[MEAM (force field)] rock-salt TiN (Fm-3m), -0.8% uniaxial strain along [111]: mean atomic volume = 9.5 Å^3/atom [expt.: unstrained TiN (Fm-3m): volume 9.49 Å³/atom (diffraction)]
[rev-vdW-DF2] VSnHfSe6 (P3m1): cell length a = 3.695 angstrom, unit cell dimension c = 18.06 angstrom, D_calc = 6.394 g/cm^3, average nearest-neighbor distance = 2.642 angstrom
[PBE+D3(BJ)] W2MoReTe8 (Pm, No. 6), +1.6% biaxial strain in the (001) plane, other dimensions held: DOS within ~0.4 eV of E_F = 0.416 states/eV per atom, total energy per atom referenced to zero strain = 6.930 meV atom⁻¹, average of the two in-plane principal stresses (tension taken as positive) = 2.800 GPa
[r2SCAN+rVV10] TaV2RuCN3 (P3m1, No. 156): electronic density of states at the Fermi level N(E_F) = 0.538 states/eV per atom
[GGA-PBE] InGaPAs (P-4m2), -2.4% biaxial strain in the (110) plane: softest optical mode frequency at q = 0 (negative if unstable) = 50.96 cm-1
[GGA-PBEsol] MgTa2O6 (P4_2/mnm, No. 136): directionally averaged hole effective mass (harmonic mean) = 1.963 m_e
[r²SCAN] CoCdCr4O8 (F-43m, No. 216) (remark: not the ground state): net magnetic moment μ = 1.07 μB per atom
[GGA-PBE] ordered GeS0.5Te0.5 (Pm, No. 6): cell length a = 4.381 angstrom, b-axis length = 4.004 angstrom, unit cell dimension c = 6.082 angstrom, D_calc = 4.770 g/cm^3, average nearest-neighbor distance = 2.558 angstrom, conventional-cell β = 95.67 degrees